Simulation summary

Formula  Space group  Case  Theory  Volume [Å³ per atom]  experiment
Cs3TeO4Cl  P-43m  -  DFT (PBEsol)  29  -
GaAlO3  Pmn21  -  r2SCAN meta-GGA  14  -
Al₄Cu₃Rh  P4/mmm, #123  -  SOGGA  13  -
CdBeSeTe  I2₁2₁2₁, #24  -  optPBE-vdW  26  -
GaCuHf  P6̄m2, #187  -  PET-OMat-S (machine-learned potential)  16  -
AlAuNb  P6₃/mmc, #194  -  DFT-LDA  16  -
scheelite-type HfSiO₄  I4₁/a, #88  -  DFT (PBEsol)  10  HfSiO4 (I41/amd): volume 10.73 Å³/atom (diffraction)
Zn2STe  R3m  -  vdW-DF-C09  24  -
BaGa4Si3  P4/mmm  -  PET-OMat-S (machine-learned potential)  21  -
ZnMg₃Hg₂S₄Se₂  Pm, #6  -  DFT (PBEsol)  24  -
Sc₂Y₂CAs₂  I4/mmm, #139  -  rVV10  21  -
Ba₄PoTe₃  Pm3̄m, #221  +1.6% biaxial strain in the (001) plane  DFT (PBEsol)  44  -